Crystal & Space group & System & Functional & Average volume per atom [Å³ per atom] & observed \\
\hline
tetragonal KMn$_{4}$As$_{3}$ & P4/mmm & - & PBEsol & 17.7 & - \\
Rb2SnPo2 & Ibam & - & optB88-vdW & 47.9 & - \\
orthorhombic Rb$_{2}$PdBrCl$_{2}$I & Amm2 & - & PET-OMat-S (machine-learned potential) & 38.1 & - \\
monoclinic Ta$_{4}$NbV$_{3}$Fe$_{4}$ & P2/m & - & OFR2 & 13.9 & - \\
rhombohedral TlGaF$_{6}$ & R$\bar{3}$ & - & HSE06 & 14.3 & - \\
pyrite PdSe$_{2}$ & - & - & BEEF-vdW & 21.2 & PdSe2 (Pbca): volume = 21.20 Å³/atom (diffraction) \\
orthorhombic K$_{4}$Li$_{2}$AlGaP$_{4}$ & I222 & -1.5% equibiaxial strain in (001) & MACE-MPA-0+D3(BJ) (machine-learned potential) & 21.7 & - \\
rhombohedral Al$_{2}$Te$_{3}$ & R$\bar{3}$c & - & r²SCAN & 27.0 & - \\
orthorhombic Cu$_{2}$GeS$_{3}$ & Imm2 & +3% equibiaxial strain in (100) & PET-OMAD-S (machine-learned potential) & 18.5 & - \\
trigonal Hf$_{4}$ZrS$_{6}$Se$_{4}$ & P3m1 & at 1 gigapascals & rev-vdW-DF2 & 22.5 & - \\
delafossite AgInO$_{2}$ & - & - & PBEsol & 14.7 & volume = 14.63 Å³/atom (diffraction) \\
In2Al3PAs4 & Imm2 & +1% biaxial strain in the (001) plane & PBEsol & 24.6 & - \\
trigonal Sr$_{2}$CoZnO$_{2}$S$_{2}$ & P3m1 & - & HSE06 & 19.2 & - \\
orthorhombic CH$_{3}$SiNO & Pnma & - & SevenNet-l3i5+D3(BJ) (machine-learned potential) & 14.5 & - \\
tetragonal Co$_{2}$As & I4/mmm & - & PBEsol & 12.5 & Co2As (P-62m): volume = 12.40 Å³/atom (diffraction) \\
rhombohedral Co$_{5}$NiO$_{8}$ & R3m & - & PBE+U & 9.6 & - \\